Computed values

Fe5Pt6Pd (Cmmm) by DFT-PBEsol -> average DOS within approximately ±0.4 eV of the Fermi level 0.833 states/eV per atom, spin polarisation of the electronic states near the Fermi level -33.40 %, highest spin moment of any atom 3.054 μB
YReNi4 (F-43m, no. 216) by DFT-r2SCAN -> formation energy per atom -0.01 eV atom⁻¹
Lu3O (P6_3/mcm, no. 193), -0.8% isotropic strain within the (10-10) plane by DFT-PBEsol -> average DOS within approximately ±0.2 eV of the Fermi level 0.932 states/eV per atom, strain energy 1.263 meV per atom, average in-plane stress (tensile positive) -1.209 GPa
Co3Pt4Cu5 (P3m1, no. 156) by DFT-r2SCAN -> transverse acoustic velocity vT in polycrystalline form 2.268 km/s, θD from the mean sound velocity 323.2 K
Cu3NbS4 (I-42m, no. 121) by DFT-r2SCAN -> average volume per atom 18.7 Å^3/atom; vs experiment: Cu3NbS4 (P-43m): volume = 20.80 Å³/atom (294 K, diffraction)
CoPt2Pd2 (I4/mmm), at 15 GPa by EAM (force field) -> average volume per atom 13.2 Å^3/atom
IrCoRhAl4 (Amm2, no. 38), -1% isotropic strain within the (001) plane by DFT-HSE06 -> theoretical VBM–CBM gap 0.00 eV
C6Al2Cl10N2S4 (P-1, no. 2) by rVV10 -> average volume per atom 21.6 Å^3/atom; vs experiment: volume = 22.63 Å³/atom (293 K, diffraction)